Computed values

As measured, Ba9Nb2O(CN2)N8 (P-1) has a volume of 20.44 Å³/atom (diffraction). With r2SCAN meta-GGA, we obtain for Ba9Nb2O(CN2)N8 [P-1] an average volume per atom of 20.6 Å3/atom.
Calculations on AlHg₂AgS₄ [I4̄2m] with r2SCAN meta-GGA yield a formation energy of -0.56 eV atom⁻¹.